| crystal | symmetry | case | expt. | functional | remark | calculated band-gap energy [eV] |
|---|---|---|---|---|---|---|
| Sb4As2Se3 | C2/m | - | - | r2SCAN+rVV10 | - | 0.0 |
| AgCuHgSnTe4 | I-4 | - | - | HSE06 | - | 0.3 |
| strontium hexaboride | Pm-3m | - | band gap = 1.0 eV (cubic hexaboride (CaB6 type), 20 K, ARPES) | r2SCAN | - | 0.0 |
| LaY3S6 | P21/m | - | - | HSE06 | - | 1.9 |
| VSb3C8N8H20F24 | P1 | - | - | HSE06 | - | 4.5 |
| YSb3Se6 | P21/m | - | - | evGW0 | - | 1.2 |
| C3S2 | Cmce | - | - | GW (G₀W₀@r2SCAN) | - | 3.6 |
| Pd3InC | Pm-3m | - | - | r2SCAN | - | 0.0 |
| MgB2C2 | Pnnm | - | - | r2SCAN | - | 1.6 |
| cadmium selenite | Pnma | - | - | HSE06 | - | 4.8 |
| Ca7Mo4O19 | C2/m | - | - | HSE06 | - | 3.3 |
| PrTa3O9 | P21/m | - | - | DD-r2SCANH | 4f levels left out | 5.5 |
| Ni(OH)F | R3m | - | - | r2SCAN+U+rVV10 | - | 4.0 |
| thortveitite-type magnesium pyroarsenate | C2/m | - | - | HSE06 | - | 5.6 |
| SnSb2Te4 | R-3m | - | - | G0W0 with spin-orbit coupling | - | 0.2 |
| YInS3 | Cmc21 | - | - | HSE06+D3 | - | 2.8 |
| AgInTeSe | I212121 | - | - | HSE06 | - | 0.9 |
| MgBeSn2As4 | I-4 | start: r²SCAN | - | GW (G₀W₀@r2SCAN) | - | 1.4 |
| ordered Hg0.5Zn0.5Te | I-42d | - | - | HSE06 | - | 1.1 |
| ZrTi2N4 | Pnma | - | - | r2SCAN | - | 0.2 |
| Ca3EuTi8F40 | Cm | - | - | PBE0 | - | 1.6 |
| AgCuGa2O4 | P-6m2 | - | - | HSE06 | - | 1.6 |
| rock-salt BaSe | Fm-3m | start: r²SCAN | band gap = 3.42 eV (NaCl type, single crystal, 2 K, indirect, X conduction band to Gamma valence band) | GW (G₀W₀@r2SCAN) | - | 3.6 |
| ScSbS3 | P21/m | - | - | HSE06 with spin-orbit coupling | - | 1.3 |
| BiPtTe | P213 | - | BiPtTe (pyrite type): band gap = 0 eV (a metal, no gap) | HSE06 with spin-orbit coupling | - | 0.0 |
| Ca3Ge4 | P63/m | - | - | DD-r2SCANH with spin-orbit coupling | - | 0.6 |
| Na3GdI2Br4 | P21/c | - | - | HSE06 | - | 4.2 |
| RaGe7N10 | Pc | - | - | HSE06 | - | 3.7 |
| Pb3SnTe4 | R3m | spin-unpolarized | - | HSEsol | - | 0.3 |
| germanium diiodide | R-3m | - | GeI2 (P-3m1): band gap = 2.59 eV (optical measurement) | HSE06 | - | 2.6 |
| Zr2Ru3Si4 | C2/c | - | band gap = 0 eV (a metal, no gap) | r2SCAN | - | 0.0 |
| Ga2Si2O7 | P-1 | - | - | DD-r2SCANH with spin-orbit coupling | - | 7.8 |